Computed values

formula	symmetry	case	method	remark	cell volume per atom [Å³ per atom]	lab value
NiTi	P-3, no. 147	biaxially strained by -2% in the (0001) plane	GGA-PBEsol	-	12.9	unstrained NiTi (P-3): volume 13.66 Å³/atom (diffraction)
ordered Si0.5Sn0.5	P3m1, no. 156	-	revTPSS	-	27.3	-
SeOH2	Pca21	-	DFT-LDA	doubtful: it relaxed to a cell whose proportions differ from the given one's by over 8%	10.7	-
HfTiRhAu3	P4mm	-	SevenNet-l3i5 (machine-learned potential)	-	17.4	-
NiPt3S4	Fmmm, no. 69	-	TM	-	17.7	-
V3Al2C2N3	R3m	-3% biaxial strain in the (10-10) plane	GGA-PBEsol	-	8.2	-
LaMn2NSi	Cmcm, no. 63	ε_[100] = +1.5%, uniaxial	GGA-PBEsol	-	14.4	-
Ni4RhTa	F-43m, no. 216	biaxially strained by +1% in the (111) plane	HSE06 hybrid DFT	-	12.0	-
BiIn2Se	P4/mmm, no. 123	-	GAM	-	32.2	-
NS2	P4_2nm, no. 102	-	r2SCAN+D3(BJ)	-	19.4	-
ordered Rb0.25Li0.75GaH	Pm, no. 6	-	GGA-PBEsol	-	18.1	-
GeSn6C	R3m	at 8 GPa	GGA-PBEsol	-	25.2	-
CCl4	C2/c, no. 15	8 GPa	rVV10	-	17.9	-
Cl6CsNiRh	P-31m, no. 162	-	rev-vdW-DF2	-	28.3	-
Ir8Ni	I4/mmm, no. 139	ε_[100] = -0.75%, uniaxial	HSE06 hybrid DFT	-	13.6	-
FeO6Pb2Zr	Fm-3m, no. 225	-	GGA-PBEsol	doubtful	12.2	-